Formula	Space group	Case	Method	Remark	Result	experiment
AlTi$_2$C MAX phase	P6$_3$/mmc	-1% (0001) biaxial strain	PBEsol	-	basal-plane resistivity due to electron-phonon scattering at 300 K 8.336 micro-ohm cm; c-axis electron-phonon resistivity at 300 K 33.35 micro-ohm cm; EPC constant λ 0.154; electronic MFP λ$_e$ (T = 300 K) 15.94 nm	unstrained AlTi2C (P63/mmc): resistivity 23 μΩ cm (300 K), resistivity 22.7 μΩ cm (ceramic)
D022 Al$_3$V	-	-	PBEsol	-	density 3.808 g cm⁻³; average nearest-neighbour interatomic distance 2.641 Å; cell parameter a 3.736 Å; cell length c 8.244 Å; average distance from the V site to its 12 nearest neighbors 2.735 Å	a = 3.777, c = 8.324 Å (powder X-ray diffraction)
tetragonal Ru$_3$TaAl$_2$	P4/mmm	-	PBEsol	without LO-TO splitting	highest Γ-point phonon frequency 377 cm⁻¹	-
tetragonal NbTaTi$_2$C$_4$	P4/mmm	-	r2SCAN	-	K$_0$ 297 GPa	-
CuAl	P-6m2	-	EAM (force field)	doubtful: it relaxed to a cell whose proportions differ from the given one's by over 8%	average volume per atom 14.3 Å^3/atom	CuAl (C2/m): volume 14.03 Å³/atom (diffraction)
cubic AuCu$_3$Sc$_4$	Im$\bar{3}$m	-	r2SCAN	-	density of states N(E) averaged over approximately E$_F$ ± 0.4 eV 0.703 states/eV per atom	-
orthorhombic AlGaInSb$_3$	Imm2	-	PBEsol	-	K$_0$ 49 GPa	-
W2Ta	P-3m1	-	PBE	doubtful	average Fermi velocity 7.336 10⁵ m/s	-
nantokite (CuCl)	-	-	GFN1-xTB (tight binding)	-	average electron effective mass 0.41 m₀	electron mass 0.43 m_e (experimental value from a literature table)
CaSiF6	Fm-3m	-	r2SCAN	-	ΔE$_f$ -3.77 eV per atom	CaSiF6 (tetragonal): formation enthalpy -2824 kJ/mol (298.15 K)
tetragonal CuIr	P4/mmm	-	LDA	-	calculated E$_{gap}$ 0.00 eV	-
CaScGeH	P-6m2	-	r2SCAN	-	calculated E$_{gap}$ 0.00 eV	-
cubic SnNi$_2$Ag	Fm$\bar{3}$m	-	PBEsol	-	K$_0$ 161 GPa	-
hexagonal NbSiC$_2$	P6$_3$mc	-	PET-OMat-S (machine-learned potential)	-	elastic constant C$_{44}$ 42.09 GPa; Poisson's ratio (Hill) 0.315; aggregate compressional wave velocity V$_P$ 7.713 km s⁻¹; polycrystalline transverse sound velocity 4.011 km s⁻¹; Debye temperature (elastic) 576.3 K	-
Zn3In2	R-3m	-	PET-OMAD-S (machine-learned potential)	-	polycrystalline shear modulus in the Voigt-Reuss-Hill approximation 13.44 GPa; Young's modulus (Voigt–Reuss–Hill average) 37.06 GPa; elastic constant C$_{11}$ 98.53 GPa; elastic constant C$_{12}$ 44.22 GPa; elastic constant C$_{13}$ 39.27 GPa; elastic constant C$_{33}$ 49.95 GPa	-
hexagonal AlWTiC	P6$_3$mc	-	MACE-MPA-0 (machine-learned potential)	-	average volume per atom 13.4 Å^3/atom	-
tetragonal BGaAl$_2$N$_4$	I$\bar{4}$	-	LDA	-	average electron effective mass 0.47 m₀	-
β-PbO$_2$	P4$_2$/mnm	-	LDA	-	ΔE$_f$ -1.15 eV per atom	formation enthalpy -277.4 kJ/mol (tetragonal, 298 K)
cubic PtZrGe	F$\bar{4}$3m	-	mBJ	-	directionally averaged hole effective mass (harmonic mean) 0.407 m₀	-
hexagonal MoNbTaP$_3$	P$\bar{6}$	-	PBE+rVV10L	-	density of states N(E) averaged over approximately E$_F$ ± 0.2 eV 0.434 states/eV per atom	-
tetragonal RbN$_3$	P4/mmm	-	PBEsol	-	average electron effective mass 0.62 m₀	-
NaCl-type KI	-	-	HSE06	-	calculated E$_{gap}$ 5.07 eV	band gap 6.0 eV (rocksalt)
α-BeSO$_4$	-	-1.2% (001) biaxial strain	PBEsol	-	cell parameter a 4.473 Å; cell length c 6.977 Å; density 2.499 g cm⁻³; average nearest-neighbour interatomic distance 1.505 Å; shortest center-to-vertex distance in the O coordination polyhedron 1.481 Å; maximum first-shell bond length around oxygen 1.622 Å	unstrained BeSO4 (I-4): a = 4.49, c = 6.9 Å (diffraction); unstrained BeSO4 (tetragonal, I-4): density 2.5 g/cm³ (298 K)
trigonal Zr$_2$HfCN$_2$	P$\bar{3}$m1	-	PW91	-	ΔE$_f$ -1.56 eV per atom	-